Simulation summary

KH2PO3Te (space group Cm), As substituting for P, 1 in 4 by HSE06@PBE -> calculated width of the largest electronic gap close to E_F 3.095 eV, calculated HOMO-LUMO energy gap ΔE_HL 3.095 eV
Ba2SrTi3O9 (space group Pmm2), Ta substituting for Ti (site 1 of 2), 8.33% Ta by GGA-PBE -> calculated width of the largest electronic gap close to E_F 1.998 eV, calculated HOMO-LUMO energy gap ΔE_HL 0.000 eV
PbSe (space group Cmcm), Bi substituting for Se, 1 in 12 by DFT-LDA -> calculated width of the largest electronic gap close to E_F 0.293 eV, calculated HOMO-LUMO energy gap ΔE_HL 0.000 eV; vs experiment: undoped PbSe (phase not stated): band gap = 0.27 eV (300 K, at L point)
BiSbTe3, Sn substituting for Sb in a sheet, 1 in 4 by HSE -> calculated width of the largest electronic gap close to E_F 0.760 eV, calculated HOMO-LUMO energy gap ΔE_HL 0.000 eV
boron nitride (BN) (space group P6̄m2, no. 187), neutral V_N defect (site 1 of 2), simulation box of 36 atoms by rev-vdW-DF2 -> calculated width of the largest electronic gap close to E_F 2.394 eV, calculated HOMO-LUMO energy gap ΔE_HL 0.000 eV; vs experiment: undoped BN (P-6m2): optical gap = 6.04 eV (deep-UV cryogenic micro-photoluminescence of the exciton)
MgCdS₂ (space group P3m1, no. 156), neutral Sᵢ defect, simulation box of 36 atoms by HSE06@PBE -> calculated width of the largest electronic gap close to E_F 2.870 eV, calculated HOMO-LUMO energy gap ΔE_HL 2.870 eV
6H-zinc sulphide, neutral V_Zn defect (site 3 of 3), simulation box of 36 atoms by GGA-PBEsol -> calculated width of the largest electronic gap close to E_F 1.871 eV, calculated HOMO-LUMO energy gap ΔE_HL 0.000 eV; vs experiment: undoped ZnS (6H, P63mc): band gap = 3.84 eV
GaAl₃B₂N₆ (space group Cm, no. 8) by DFT-LDA -> calculated width of the largest electronic gap close to E_F 3.164 eV, calculated HOMO-LUMO energy gap ΔE_HL 3.164 eV
WMoSe₃Te (space group P3m1, no. 156), neutral V_Te defect, simulation box of 24 atoms by HSE -> calculated width of the largest electronic gap close to E_F 0.747 eV, calculated HOMO-LUMO energy gap ΔE_HL 0.747 eV
2H-tin(IV) sulfide, ε_biaxial = +1%, strain plane (0001) by DFT-LDA -> calculated width of the largest electronic gap close to E_F 0.694 eV, calculated HOMO-LUMO energy gap ΔE_HL 0.694 eV; vs experiment: unstrained SnS2 (P-3m1): band gap = 2.2 eV (298 K, direct)
InGa2Al2As5 (space group Cm), Zn substituting for Ga (site 1 of 2), 1 in 6 by GGA-PBEsol -> calculated width of the largest electronic gap close to E_F 0.536 eV, calculated HOMO-LUMO energy gap ΔE_HL 0.000 eV
SnGe2SiO8 (space group C2/m), neutral O vacancy (next to 2 Ge and 1 Si), 36-atom cell by HSE06@PBE -> calculated width of the largest electronic gap close to E_F 2.992 eV, calculated HOMO-LUMO energy gap ΔE_HL 2.992 eV
Zn₂GaAl₃O₈ (space group R3̄m, no. 166) by GGA-PBE -> calculated width of the largest electronic gap close to E_F 3.427 eV, calculated HOMO-LUMO energy gap ΔE_HL 3.427 eV
lithium tantalate (LiTaO₃) (space group Cmcm, no. 63), F_O defect (next to 2 Li and 1 Ta), x_F = 16.7% by HSE -> calculated width of the largest electronic gap close to E_F 4.480 eV, calculated HOMO-LUMO energy gap ΔE_HL 0.000 eV; vs experiment: undoped LiTaO3 (near-stoichiometric ferroelectric LiTaO3, R3c): optical gap = 4.7 eV (UV-visible-NIR absorption)
Mo₄Se₅S₃ (space group P1, no. 1), neutral Se_S defect (site 1 of 3), simulation box of 24 atoms by GGA-PBE -> calculated width of the largest electronic gap close to E_F 0.830 eV, calculated HOMO-LUMO energy gap ΔE_HL 0.830 eV
Pb₂SSe (space group R3̄m, no. 166), neutral V_Se defect, simulation box of 28 atoms by r²SCAN -> calculated width of the largest electronic gap close to E_F 0.593 eV, calculated HOMO-LUMO energy gap ΔE_HL 0.593 eV; vs experiment: undoped PbS0.5Se0.5 (alloy, Fm-3m): band gap = 0.33 eV (300 K)
Sc₂InN₃ (space group P3̄m1, no. 164), O_N defect (next to 6 Sc), 1 out of 12 by r2SCAN+rVV10 -> calculated width of the largest electronic gap close to E_F 1.468 eV, calculated HOMO-LUMO energy gap ΔE_HL 0.000 eV
La3YO6 (space group Cm) by HSE06@PBE -> calculated width of the largest electronic gap close to E_F 5.718 eV, calculated HOMO-LUMO energy gap ΔE_HL 5.718 eV
Na3VO4 (space group I-42m), neutral H interstitial, under +2.4% of biaxial strain in the (001) plane, 32-atom cell by HSE (remark: doubtful) -> calculated width of the largest electronic gap close to E_F 2.654 eV
Mg₂ZnO₃ (space group P3̄m1, no. 164), neutral Zn_Mg defect, simulation box of 24 atoms by r²SCAN -> calculated width of the largest electronic gap close to E_F 3.408 eV, calculated HOMO-LUMO energy gap ΔE_HL 3.408 eV
ScInN2 (space group R-3m), under +1.6% of biaxial strain in the (0001) plane ({111} on the underlying cubic axes) by r²SCAN -> calculated width of the largest electronic gap close to E_F 2.328 eV, calculated HOMO-LUMO energy gap ΔE_HL 2.328 eV
La2TiBiO6 (space group R3) by HSE (remark: doubtful) -> calculated width of the largest electronic gap close to E_F 1.655 eV
lithium hydrogen sulfide (LiHS) (space group Pmc2₁, no. 26), P_S defect (site 1 of 2), 1 out of 8 by GGA-PBEsol -> calculated width of the largest electronic gap close to E_F 2.155 eV, calculated HOMO-LUMO energy gap ΔE_HL 0.339 eV
Y2ScInN4 (space group I-4m2) by r2SCAN0 -> calculated width of the largest electronic gap close to E_F 2.792 eV, calculated HOMO-LUMO energy gap ΔE_HL 2.792 eV